First-principles data

LDA predicts that ZrCo5 in F-43m (remark: without LO-TO splitting) has a top optical phonon of 396 cm-1.

LDA gives Zr2PdAu3Al2 in P3m1 (remark: doubtful: it includes the strain energy of another functional's geometry) an energy of formation of -0.69 eV/atom.

HSE06 gives MgZnHfO4 in Imma (remark: doubtful: it includes the strain energy of another functional's geometry) an energy of formation of -2.83 eV/atom.

r2SCAN predicts that Rb2SnH5F in I4mm (+2.25% strain along [100], no Poisson relaxation) has an onset of strong absorption (10 per μm) of 4.989 eV, a reflectance at 589 nm of 7.153 %, a refractive index at 589 nm of 1.730, an extinction coefficient at 589 nm of 0.000, a refractive index at 193 nm of 2.220 and an extinction coefficient at 193 nm of 0.817.

PBEsol gives Mg7CuO8 in R-3m a net moment of 0.06 μB/atom.

PBEsol gives Mn2Pt2Ni5 in C2/m a density of 12.08 g/cm³, a mean distance to the nearest neighbour of 2.482 Å, a lattice constant a of 13.04 Å, a lattice constant b of 2.654 Å, a lattice constant c of 6.879 Å and a β of the conventional cell of 113.7 °.

HSEsol gives Nb7Cr in I4/mmm a volume of 16.6 Å³/atom.

PET-OMat-S (machine-learned potential) gives CuAsS in Pbcn a bulk modulus of 67 GPa.

r2SCAN predicts that Sr2ZrNbO6 in C2/m has a density of states within about 0.2 eV of the Fermi level of 0.248 states/eV per atom, a shear modulus (Hill average) of 65.32 GPa, a Young's modulus (Hill average) of 173.6 GPa, a Poisson's ratio (Hill average) of 0.329, a longitudinal speed of sound in a polycrystal of 6.765 km/s and a transverse speed of sound in a polycrystal of 3.417 km/s.

WC predicts that Ga5N2P2As in Imm2 (remark: doubtful: it includes the strain energy of another functional's geometry) has an energy of formation of -0.33 eV/atom.

r2SCAN+D3(BJ) gives CdTeSe2 in C2/m a volume of 26.0 Å³/atom.

MACE-MPA-0 (machine-learned potential) gives Ta4W3Ru in Fmmm a transverse speed of sound in a polycrystal of 2.589 km/s and an elastic Debye temperature of 337.0 K.

PBE+U predicts that K2Cr2B2O7 in P1 has a net moment of 0.46 μB/atom.

r2SCAN gives Ga3Al5PAs7 in Pm (uniaxially strained by +0.8% along [001]) a volume of 22.6 Å³/atom.

r2SCAN+D3(BJ) predicts that 6R-TaSe2 in R3m has a volume of 21.9 Å³/atom. Measurements on TaSe2 (P63/mmc) find a volume of 21.67 Å³/atom (diffraction).

r2SCAN predicts that Mg2PbZnS4 in Pm has a mean electron mass of 0.50 m_e.

PBEsol gives SrPdPt2O6 in Cmmm a bulk modulus of 193 GPa.

LDA gives BiAs2InSe2Te4 in Pm (+3% equibiaxial strain in (001), other strain components zero) a calculated smallest direct gap of 0.309 eV.

rVV10 gives C6H12As2O8 in P-1 an energy of formation of -0.63 eV/atom.

PBEsol+DMFT gives Mn3As in Pm-3n a largest lasting moment of a d shell in the paramagnet of 1.348 μB, a largest instantaneous moment of a d shell of 2.358 μB and a mass enhancement of the quasiparticles of 2.882.

PBEsol predicts that NbMn4Co in F-43m (remark: without LO-TO splitting) has a top optical phonon of 364 cm-1.

PBEsol predicts that CdSnS in P21/m has an elastic Debye temperature of 146.5 K.

HSE06 gives Ru2As2TeSe in P-1 an energy of formation of -0.63 eV/atom.

r2SCAN+rVV10 gives ZnSnS in Cmcm (at 1 GPa) a lattice constant a of 3.916 Å, a lattice constant b of 11.64 Å, a lattice constant c of 5.565 Å, a density of 5.659 g/cm³, a mean distance to the nearest neighbour of 2.709 Å and a mean distance from the Zn site to its 2 nearest neighbours of 2.782 Å.